Calculated properties

At the SevenNet-l3i5 (machine-learned potential) level, ZnHfN2 in R-3m, no. 166 (remark: without LO-TO splitting) shows a highest zone-center phonon frequency of 624 cm-1.
At the DFT-HSE06 level, TaRu3In2 in P4/mmm, no. 123 (remark: without LO-TO splitting) shows a highest zone-center phonon frequency of 246 cm-1.
According to PET-OMat-S (machine-learned potential), Cu2Si in Fm-3m, no. 225 (remark: without LO-TO splitting) has a highest zone-center phonon frequency of 324 cm-1.
At the DFT-r2SCAN level, CuNbO3 in C2/m, no. 12 (-3% biaxial strain in the (100) plane) (remark: without LO-TO splitting) shows a highest zone-center phonon frequency of 881 cm-1.
At the PET-OMat-S+D3(BJ) (machine-learned potential) level, CsBiSTe in R3m, no. 160 (remark: without LO-TO splitting) shows a highest zone-center phonon frequency of 207 cm-1.
At the DFT (LDA) level, FeCoAl2 in Fm-3m, no. 225 (at 10 GPa) (remark: without LO-TO splitting) shows a highest zone-center phonon frequency of 405 cm-1.
At the DFT-r2SCAN level, In5P3AsSb in R3m, no. 160 (remark: without LO-TO splitting) shows a highest zone-center phonon frequency of 322 cm-1.
According to DFT-PBEsol, PdF3 (palladium trifluoride) in R-3c, no. 167 (remark: without LO-TO splitting) has a highest zone-center phonon frequency of 528 cm-1.
According to PET-OMat-S (machine-learned potential), VCoSi in F-43m (+2.4% biaxial strain in the (001) plane, other dimensions held) (remark: without LO-TO splitting) has a highest zone-center phonon frequency of 342 cm-1.
According to DFT-HSE06, AgSnBi in F-43m, no. 216 (remark: without LO-TO splitting) has a highest zone-center phonon frequency of 104 cm-1.
At the DFT-HSE06 level, B1 scandium monoselenide (+0.75% biaxial strain in the (110) plane) (remark: without LO-TO splitting) shows a highest zone-center phonon frequency of 247 cm-1.
At the DFT-r2SCAN level, MgAgBr3 in R-3, no. 148 (remark: without LO-TO splitting) shows a highest zone-center phonon frequency of 260 cm-1.
According to DFT-PBEsol, PbSn2S3 in P-3m1, no. 164 (remark: without LO-TO splitting) has a highest zone-center phonon frequency of 233 cm-1.
According to DFT-r2SCAN, Li6YLuBi4 in C2/m (remark: without LO-TO splitting) has a highest zone-center phonon frequency of 387 cm-1.
At the DFT-PBEsol level, ordered AlP0.25As0.75 in Amm2, no. 38 (remark: without LO-TO splitting) shows a highest zone-center phonon frequency of 400 cm-1.
At the DFT-r2SCAN level, Na2AgCuSe2 in P-6m2 (remark: without LO-TO splitting) shows a highest zone-center phonon frequency of 204 cm-1.
According to SevenNet-0 (machine-learned potential), IrCu2 in C2/m, no. 12 (remark: without LO-TO splitting) has a highest zone-center phonon frequency of 239 cm-1.
At the DFT-PBEsol level, BaLaSn2Ge2 in P-3m1, no. 164 (remark: without LO-TO splitting) shows a highest zone-center phonon frequency of 171 cm-1.
According to CHGNet 0.3.0 (machine-learned potential), NiRhF6 in R-3, no. 148 (on the lattice of ZnRhF6) (remark: without LO-TO splitting) has a highest zone-center phonon frequency of 514 cm-1.
At the PET-OMAD-S (machine-learned potential) level, BaMgSi3 in I-4m2 (remark: doubtful: it relaxed to a cell whose proportions differ from the given one's by over 8%; without LO-TO splitting) shows a highest zone-center phonon frequency of 335 cm-1.
According to DFT-HSE06, RuPt2Al4 in R-3m, no. 166 (remark: without LO-TO splitting) has a highest zone-center phonon frequency of 363 cm-1.
At the DFT-HSE06 level, BaVO2H in P4/mmm, no. 123 (remark: without LO-TO splitting) shows a highest zone-center phonon frequency of 1017 cm-1.
According to DFT-r2SCAN, Co2AlSi2 in P-3m1 (remark: without LO-TO splitting) has a highest zone-center phonon frequency of 441 cm-1.
According to DFT-r2SCAN, KIrSe2 in P-3m1, no. 164 (remark: without LO-TO splitting) has a highest zone-center phonon frequency of 216 cm-1.
According to MACE-MPA-0 (machine-learned potential), Na2AcBiSe4 in P2/m (remark: without LO-TO splitting) has a highest zone-center phonon frequency of 178 cm-1.
According to rVV10, ordered Hf0.5Ti0.5Se3 in Pm, no. 6 (on the lattice of HfTiS6) (remark: without LO-TO splitting) has a highest zone-center phonon frequency of 312 cm-1.
According to DFT-r2SCAN, LiZn2GaS4 in I-42m, no. 121 (at 15 GPa) (remark: without LO-TO splitting) has a highest zone-center phonon frequency of 569 cm-1.
At the DFT-r2SCAN level, InGaP2 in Pmn21 (remark: without LO-TO splitting) shows a highest zone-center phonon frequency of 369 cm-1. When InGaP2 (alloy, F-43m) is measured, the highest zone-centre phonon is 372 cm⁻¹ (infrared transmission).
At the DFT-PBEsol level, Rb2N3I in P4/mbm (remark: without LO-TO splitting) shows a highest zone-center phonon frequency of 2168 cm-1.
At the DFT-PBEsol level, BeCd2Se3 in P3m1, no. 156 (remark: without LO-TO splitting) shows a highest zone-center phonon frequency of 538 cm-1.
According to DFT-r2SCAN, CuAlCl4 (cuprous aluminum tetrachloride) in I-4, no. 82 (remark: without LO-TO splitting) has a highest zone-center phonon frequency of 475 cm-1.
At the DFT-r2SCAN level, ScRhPt2 in P4/mmm, no. 123 (+1% uniaxial strain along [100]) (remark: without LO-TO splitting) shows a highest zone-center phonon frequency of 239 cm-1.